DFT results

KTaO3 in Pm-3m, +2.4% uniaxial strain along [001] by r2SCAN meta-GGA → energy relative to the unstrained cell 9.161 meV/atom, uniaxial stress, positive in tension 9.289 GPa
rock salt cadmium sulfide, +1% strain applied along the [111] axis by PBEsol+D3 (remark: doubtful: the gap is so narrow that the bands may be crossed or inverted) → calculated band gap 0.09 eV; vs experiment: unstrained CdS (β): band gap 2.5 eV (single crystal)
Al2 In1 La1 Si1 in I4mm, #107 by HSE06 hybrid DFT (remark: doubtful: it includes the strain energy of another functional's geometry) → formation energy -0.33 eV per atom
Cu1 Li1 Sc2 Te4 in I4̄2m, #121 by HSE12 → bulk modulus 35 GPa
ordered Mg₀.₅Zn₀.₅S in Pmc2₁, #26 by LAK (remark: doubtful: it includes the strain energy of another functional's geometry) → formation energy -1.40 eV per atom
ordered Sr₃Sn₀.₅Ge₀.₅O in Fm3̄m, #225 by MS-PBEl → formation energy -1.42 eV per atom
Au1 B1 Nb1 in P6̄2m, #189, with the lattice vectors of NbNiB by MS1 → density of states within about 0.2 eV of the Fermi level 0.458 states/eV per atom
Ag3 Cd1 in P6̄m2, #187 by GGA-PBEsol → volume 17.4 Å³ per atom
S1 Se1 Si1 in Ima2, #46, biaxially strained by +2% in the (010) plane by HSE06+D3 → lowest optical phonon at the zone centre (negative if imaginary) 47.05 cm⁻¹
Hf1 O6 Sn1 Zn2 in R3, #146 by GGA-PBEsol → static dielectric constant 17.8
F3 I1 Pd1 Rb2 in Amm2, #38 by r2SCAN meta-GGA → calculated smallest direct gap 1.010 eV
ordered CdS₀.₂Se₀.₈ in I4/mmm, #139 by SCAN → formation energy -0.60 eV per atom
Ag2 Pb1 Se2 in P3̄m1, #164 by GGA-PBEsol → volume 23.6 Å³ per atom
BeCdZn2Se4 in R3m by r2SCAN+D3(BJ)-ATM → electron effective mass 0.14 electron masses
Hf2Sn2Se3S5 in Cm by rVV10 → formation energy -0.98 eV per atom
Ba2AgAs in R-3m by HSE06 hybrid DFT → elastic Debye temperature 150.5 K
ordered Sr₀.₅Ba₀.₅O₂ in C2/m, #12 by MVS → calculated band gap 2.96 eV
In1 Na1 Se2 in P3̄m1, #164 by mBEEF → calculated band gap 1.74 eV
LaCuSi3 in I4mm by HSE06 hybrid DFT → volume 17.8 Å³ per atom
ordered Mg₀.₅Zn₀.₅O in P6̄m2, #187, +2.4% strain applied along the [11̄00] axis by HSE06 hybrid DFT → calculated band gap 2.90 eV; vs experiment: Mg0.5Zn0.5O (alloy, P63mc): band gap 4.5 eV (film)
Al2 Ca1 Ni1 Zn1 in I4mm, #107 by PET-OMat-S (machine-learned potential) → bulk modulus 70 GPa
Al3 As1 Ga1 N3 in Cm, #8, 8 GPa by SevenNet-0 (machine-learned potential) → lowest optical phonon at the zone centre (negative if imaginary) 87.10 cm⁻¹
ordered Ba₀.₅Sr₀.₅O in P4/mmm, #123 by HSE06 hybrid DFT → calculated smallest direct gap 3.591 eV
ordered BaAs₀.₂₅P₂.₇₅ in P1, #1 by r2SCAN meta-GGA → highest zone-centre vibration of the computed cell 460.2 cm⁻¹, energy of mixing from BaP3 and BaAs3 in the P21/c structure 1.845 meV/atom